Computed values

[DFT (LDA)] orthorhombic CSiO4 in C222_1, #20: volume per atom = 9.6 Å³ per atom
[DFT (PBEsol)] orthorhombic NiSi in Pnma, #62, +1.6% biaxial strain parallel to (001) (remark: doubtful: the k-mesh, or the interpolation on it, may be too coarse): density of states within about 0.2 eV of the Fermi energy = 0.254 states/eV per atom
[PET-OMat-S (machine-learned potential)] monoclinic H2PbCo2As2O10 in C2/m, #12 (remark: without LO-TO splitting): highest-frequency Γ mode without LO–TO splitting = 3399 1/cm
[DFT (PBE)] rhombohedral La2Au4AgSn in R-3m, #166: volume per atom = 23.5 Å³ per atom
[DFT (PBEsol)] monoclinic VNb2TaO8 in Pm, #6: distance from vanadium to the closest atom in its first coordination shell = 1.945 Å, longest V–neighbour distance in the first coordination sphere = 2.040 Å
[RPBE] tetragonal YScN2 in P4/mmm, #123: volume per atom = 13.5 Å³ per atom
[DFT (PBEsol)] Ca3Ag3SbPAs in P-6: volume per atom = 21.2 Å³ per atom
[DFT (LDA)] Be2MnScSi2 in P-3m1, at 4 GPa: density of states within about 0.2 eV of the Fermi energy = 0.421 states/eV per atom
[DFT (r2SCAN)] orthorhombic BaSrHfSnO6 in Pmmm, #47, uniaxial strain ∥ [010]: -1.6% (remark: doubtful): harmonic mean of the directional hole effective masses = 1.199 m0
[PBE+D3(BJ)] trigonal GaAlN2 in P3m1, #156: ΔH_f = -1.02 eV atom⁻¹
[DFT (LDA)] NiCo5Pd2 in P3m1: volume per atom = 11.2 Å³ per atom
[DFT (PBEsol)] rhombohedral HfTi4V2N7 in R3m, #160, -2.25% biaxial strain parallel to (0001): out-of-plane strain ε_⊥ for the (0001) orientation = 1.870 %
[HSE06@PBE] monoclinic SnGe3Si2N8 in Pm, #6, +3.6% biaxial strain parallel to (001): calculated smallest valence-to-conduction band gap at the same k-point = 3.441 eV
[r²SCAN+rVV10] MnWB2 in Amm2: net spin moment = 0.59 μB per atom
[HSE06@PBE] orthorhombic CaCdS2O8 in Amm2, #38: calculated VBM–CBM gap = 5.52 eV
[revPBE+D3(BJ)] 2H-Ag, (0001) biaxial strain, ε_∥ = -3%, ε_⊥ = 0: calculated VBM–CBM gap = 0.00 eV; vs experiment: unstrained Ag (Fm-3m): band gap = 0 eV (a metal, no gap)
[DFT (PBE)] cubic Na2KBiF6 in Fm-3m, #225: calculated smallest valence-to-conduction band gap at the same k-point = 3.837 eV
[GFN1-xTB (tight binding)] hexagonal B6N5As in P-62m, #189: average electron effective mass = 0.33 m0
[DFT (PBEsol)] MoSe2, sheet (remark: without LO-TO splitting): highest-frequency Γ mode without LO–TO splitting = 355 1/cm
[PET-OMat-S (machine-learned potential)] Ti2IrPdSi4 in Pm: ΔH_f = -0.51 eV atom⁻¹
[MACE-MPA-0 (machine-learned potential)] monoclinic FeNiS4 in P2/m, #10, uniaxial strain ∥ [100]: +1%: volume per atom = 14.1 Å³ per atom
[PET-OMat-S (machine-learned potential)] trigonal PbZnSSe in P3m1, #156: volume per atom = 29.3 Å³ per atom
[DFT (r2SCAN)] orthorhombic MnSeO4 in Cmcm, #63, NSP calculation: volume per atom = 11.4 Å³ per atom; vs experiment: MnSeO4 (Pnma): volume = 13.39 Å³/atom (diffraction)
[PET-MAD-S 1.6 (machine-learned potential)] rhombohedral Au4Cd in R-3m, #166: ΔH_f = -0.04 eV atom⁻¹
[DFT (r2SCAN)] orthorhombic CdHg3STe3 in Pmm2, #25, uniaxial strain ∥ [100]: +2.25%: lowest zone-center optical phonon frequency (negative if imaginary) = 13.29 1/cm
[DFT (PBE)] trigonal MgCuZn4O6 in P3m1, #156, -1.5% biaxial strain parallel to (0001): unit-cell edge length a = 3.230 Å, unit-cell parameter c = 16.04 Å, volumetric mass density = 5.104 g/cc, average nearest-neighbor distance = 1.979 Å, distance from oxygen to the closest atom in its first coordination shell = 1.963 Å, longest O–neighbour distance in the first coordination sphere = 2.030 Å
[MACE-MPA-0 (machine-learned potential)] orthorhombic Cd3HgS2Se2 in Pmm2, #25, -1.5% biaxial strain parallel to (100): volume per atom = 28.0 Å³ per atom
[DFT (PBE)] anti-CdCl2-type Cs2O, (0001) biaxial strain, ε_∥ = -3.6%, ε_⊥ = 0: calculated smallest valence-to-conduction band gap at the same k-point = 1.051 eV; vs experiment: unstrained Cs2O (R-3m): smallest direct gap = 2.2 eV (powder, 4.2 K, optical absorption)
[PBE+U] Mg2FeZn2O5 in C2/m: largest on-site spin moment = 3.720 Bohr magnetons
[PBE+D3(BJ)] hexagonal InGaSe2 in P6_3mc, #186: elastic stiffness constant C13 = 11.14 GPa, elastic stiffness constant C33 = 38.28 GPa, elastic stiffness constant C44 = 8.96 GPa, Poisson's ratio (Voigt–Reuss–Hill average) = 0.262
[DFT (PBEsol)] orthorhombic PtAgCuAl in Pmmm, #47, +2% biaxial strain parallel to (001): density of states within about 0.2 eV of the Fermi energy = 0.387 states/eV per atom, average v_F = 6.710 10⁵ m/s, total energy per atom referenced to zero strain = 6.939 meV/atom
[DFT (r2SCAN)] PbWO5 in Pm, on the lattice of HfWO5: average electron effective mass = 0.50 m0